First-principles data

* anti-ReO3 Cu3N: HSEsol calculated bandgap energy 0.80 eV [measured: optical gap = 1.92 eV (anti-ReO3, UV-vis absorption)]
* monoclinic La2Y2PSbBi2 [P2/m]: optB88-vdW calculated bandgap energy 0.00 eV
* tetragonal Na4Br3I [I-42m]: r2SCAN+D3(BJ)-ATM calculated bandgap energy 4.44 eV
* rhombohedral Au3B2 [R-3c], on the lattice of Pt3B2: HISS+SOC calculated bandgap energy 0.00 eV
* trigonal Hf2W3VC6 [P3m1]: hybrid DFT (HSE06) calculated bandgap energy 0.00 eV
* monoclinic Al4TeS3 [Cm]: HSE06+D3(BJ) calculated bandgap energy 1.82 eV
* delafossite InCuO2 [R-3m]: evGW@r2SCAN calculated bandgap energy 2.07 eV
* tetragonal Ca2IrH5 [I4mm]: vdW-DF-C09 calculated bandgap energy 0.79 eV
* Ga2S3 [R-3]: r2SCAN+D3(BJ)-ATM+SOC calculated bandgap energy 0.93 eV [measured: Ga2S3 (Cc): band gap = 3.2 eV]
* monoclinic Na2CaCd2Te4 [C2/m]: evGW0@PBEsol calculated bandgap energy 2.04 eV
* ZnAl6SiN8 [P-42m], on the lattice of ZnGa6SiN8: hybrid DFT (HSE06) calculated bandgap energy 3.73 eV
* NiBi2 [C2/m], +2.4% uniaxial strain along [001], other dimensions held: HISS calculated bandgap energy 0.00 eV
* cubic Li2MgGa [Fm-3m]: DFT (LDA) calculated bandgap energy 0.00 eV
* Sc2AlN3 [P-3m1], -1.5% biaxial strain in the (0001) plane: hybrid DFT (HSE06) calculated bandgap energy 1.42 eV
* SnGe2SiO8 [Immm]: TM calculated bandgap energy 2.11 eV
* orthorhombic Pb4SnS3Se2 [Imm2], -3% biaxial strain in the (100) plane: hybrid DFT (HSE06) (remark: doubtful: so small a gap may close between the k-points) calculated bandgap energy 0.10 eV
* tetragonal Rb5NaO2Te [P4/mmm]: hybrid DFT (HSE06) calculated bandgap energy 1.62 eV
* orthorhombic ZrMoSe4 [Pmmn]: hybrid DFT (HSE06) calculated bandgap energy 0.00 eV
* tetragonal TaZnAg [P4/nmm], on the lattice of TaAuAg: r2SCAN-L calculated bandgap energy 0.00 eV
* NiAs-type MgTe, +1.5% biaxial strain in the (0001) plane: TPSSh calculated bandgap energy 1.47 eV [measured: unstrained MgTe (phase not stated): band gap = 3.49 eV]
* hexagonal Y3RhIn2Al3 [P-62m]: DFT (LDA) calculated bandgap energy 0.00 eV
* trigonal MgTlO6I [P312], at 16 GPa: M08-SO calculated bandgap energy 5.74 eV
* CsF3 [R-3m]: DD-r2SCANH calculated bandgap energy 6.48 eV
* monoclinic In2S [C2/m]: hybrid DFT (HSE06) calculated bandgap energy 0.00 eV
* GaN [R3m], at 7.5 GPa: CAM-B3LYP calculated bandgap energy 6.45 eV [measured: GaN (P63mc) at ambient pressure: band gap = 3.4 eV (bulk)]
* cubic WMo2Cr [F-43m], -2.25% biaxial strain in the (001) plane, other dimensions held: hybrid DFT (HSE06) calculated bandgap energy 0.00 eV
* MgRuIrGa [F-43m], on the lattice of MgRuIrSn: hybrid DFT (HSE06) calculated bandgap energy 0.00 eV
* monoclinic CaClI [C2/m]: HISS calculated bandgap energy 5.82 eV
* AgAlTe2 [I-42d], at 2 GPa: MN12-SX calculated bandgap energy 2.30 eV [measured: AgAlTe2 (I-42d) at ambient pressure: band gap = 2.35 eV]
* FeNiP [P-62m], +1.8% shear strain between [11-20] and [0001]: PBEsol+DMFT calculated bandgap energy 0.00 eV
* trigonal NaScSe2 [P-3m1]: DFT-PBEsol calculated bandgap energy 1.13 eV
* trigonal Zr2SnS5Se [P3m1]: DD-r2SCANH calculated bandgap energy 1.37 eV